First-principles data

1. (110)-oriented diamond cubic Si surface in Fd-3m, 5.8 Å layer with hydrogen surface passivation: GGA-PBE ionization energy 4.89 eV
2. Si<sub>6</sub>As<sub>5</sub>P, 2D sheet: LDA (remark: doubtful) ionization energy 5.49 eV
3. wurtzite GaP in P63mc, (11-20) surface, 5.8 Å film: GGA-PBE ionization energy 5.67 eV; vs expt.: GaP (F-43m): ionisation energy 6.01 eV
4. ordered GeS<sub>0.5</sub>Se<sub>0.5</sub> in Pmc2<sub>1</sub>, 2D sheet, 4 monolayers: HSE06@PBE (remark: doubtful) ionization energy 4.56 eV; vs expt.: GeS0.5Se0.5 (alloy, Pnma): ionisation energy 5.6 eV (XPS)